Calculated properties

HSE06 gives Na4V2(PO4)3 (space group Cc) a computed lowest direct bandgap of 0.08 eV. HSE06 gives K₃Mn₂SnBr₉ (space group P3̄m1, No. 164) a computed lowest direct bandgap of 3.45 eV and a computed electronic band gap Eg with SOC included of 2.95 eV. HSE06 gives CsCrUO₆ (space group P2₁/c, No. 14) a computed lowest direct bandgap of 3.50 eV and a computed electronic band gap Eg with SOC included of 3.32 eV. HSE06 gives KNaMoO₂F₄ (space group P4/nmm, No. 129) a computed lowest direct bandgap of 3.35 eV and a computed electronic band gap Eg with SOC included of 3.35 eV. HSE06 gives alluaudite-type AgCo₃(HPO₄)₂(PO₄) a computed lowest direct bandgap of 4.46 eV. GW (G0W0@r²SCAN) predicts that SnF₃ (space group Fm3̄m, No. 225) has a computed lowest direct bandgap of 6.54 eV, a quasiparticle residue at the top of the valence band of 0.80, a CBM quasiparticle weight Z of 0.84, a computed electronic band gap Eg with SOC included of 5.95 eV and a computed minimum direct band gap with spin-orbit coupling of 6.52 eV. HSE06 predicts that SnCO₃ (space group Pnma, No. 62) has a computed lowest direct bandgap of 4.44 eV, a computed electronic band gap Eg with SOC included of 3.66 eV and a computed minimum direct band gap with spin-orbit coupling of 4.41 eV. HSE06 predicts that RbTlCdBr₄ (space group P2₁/m, No. 11) has a computed lowest direct bandgap of 4.64 eV, a computed electronic band gap Eg with SOC included of 4.37 eV and a computed minimum direct band gap with spin-orbit coupling of 4.49 eV. r2SCAN gives BaLa2CuO5 (space group I4/mcm) a computed lowest direct bandgap of 0.53 eV. r2SCAN predicts that CaYSe₂F (space group P4/nmm, No. 129) has a computed lowest direct bandgap of 0.27 eV. HSE06 predicts that C₁₃H₂₁BrN₂O (space group P1̄, No. 2) has a computed lowest direct bandgap of 4.67 eV and a computed electronic band gap Eg with SOC included of 4.56 eV. HSE06 gives CoGeOSe (space group Pca21) a computed lowest direct bandgap of 2.02 eV. HSE06 predicts that BaVO3Cl (space group Pnma) has a computed lowest direct bandgap of 3.67 eV and a computed electronic band gap Eg with SOC included of 3.62 eV. r²SCAN+U predicts that CsK2PuCl6 (space group R3) has a computed lowest direct bandgap of 2.06 eV and a computed electronic band gap Eg with SOC included of 1.90 eV. HSE06 gives K3RuO5 (space group P3121) a computed lowest direct bandgap of 1.79 eV. HSE06 predicts that m-Li₂ZrO₃ has a computed lowest direct bandgap of 5.52 eV and a computed electronic band gap Eg with SOC included of 5.52 eV. Experimentally, Li2ZrO3 (C2/c) has a smallest direct gap of 5.5 eV (powder, UV-vis diffuse reflectance).